According to PET-OMAD-S (machine-learned potential), calcite-type InBO3 (R-3c) has a second-order elastic constant C44 of 67.19 GPa, a ν (Hill average) of 0.301, a longitudinal acoustic velocity (polycrystalline average) of 6.881 km s⁻¹, a shear sound speed (polycrystalline) of 3.673 km s⁻¹ and an elastic Debye temperature θ_D of 557.7 K.

According to optB88-vdW, NaCl-type TiB has a second-order elastic constant C44 of 46.23 GPa, a ν (Hill average) of 0.296, a longitudinal acoustic velocity (polycrystalline average) of 8.213 km s⁻¹, a shear sound speed (polycrystalline) of 4.417 km s⁻¹ and an elastic Debye temperature θ_D of 647.4 K. As measured, TiB (Pnma) has a Debye temperature of 662 K (calorimetric, traces of TiB2, low-temperature specific heat).

According to r2SCAN, cubic RuMoWTa (F-43m) has a second-order elastic constant C44 of 117.4 GPa, a Drude plasma energy ħω_p averaged over directions of 4.782 eV, a ρ × λ (directional average) of 10.11 10⁻¹⁶ Ω m², a ν (Hill average) of 0.308, a longitudinal acoustic velocity (polycrystalline average) of 5.495 km s⁻¹ and a shear sound speed (polycrystalline) of 2.893 km s⁻¹.

At the PBEsol level, zinc-blende CdSe shows a second-order elastic constant C44 of 22.42 GPa, a ν (Hill average) of 0.366, a longitudinal acoustic velocity (polycrystalline average) of 3.591 km s⁻¹, a shear sound speed (polycrystalline) of 1.652 km s⁻¹ and an elastic Debye temperature θ_D of 182.0 K. When CdSe (P63mc) is measured, the Poisson's ratio is 0.38 (polycrystal, 295 K, from pulse-echo speeds of sound), the longitudinal speed of sound is 3.86 km/s (300 K), the transverse speed of sound is 1.54 km/s (300 K) and the Debye temperature is 181 K.

According to PET-OMAD-S (machine-learned potential), trigonal SnAuPdSb (P3m1) has a second-order elastic constant C44 of 30.76 GPa, a ν (Hill average) of 0.375, a longitudinal acoustic velocity (polycrystalline average) of 3.556 km s⁻¹, a shear sound speed (polycrystalline) of 1.589 km s⁻¹ and an elastic Debye temperature θ_D of 192.8 K.

At the PET-OMat-S (machine-learned potential) level, tetragonal Ru2AgNi (P4/mmm) shows a second-order elastic constant C44 of 113.6 GPa, a ν (Hill average) of 0.346, a longitudinal acoustic velocity (polycrystalline average) of 5.231 km s⁻¹, a shear sound speed (polycrystalline) of 2.541 km s⁻¹ and an elastic Debye temperature θ_D of 353.3 K.

At the PBEsol level, cubic AlAg2Sc (Fm-3m) shows a second-order elastic constant C44 of 59.39 GPa and a ν (Hill average) of 0.363.

At the SevenNet-l3i5 (machine-learned potential) level, tetragonal MoVNb (I4mm) shows a second-order elastic constant C44 of 22.23 GPa, a ν (Hill average) of 0.427, a longitudinal acoustic velocity (polycrystalline average) of 5.154 km s⁻¹, a shear sound speed (polycrystalline) of 1.843 km s⁻¹ and an elastic Debye temperature θ_D of 249.0 K. When MoVNb (alloy, Im-3m) is measured, the Poisson's ratio is 0.375 (Hill average of constants from in-situ neutron diffraction).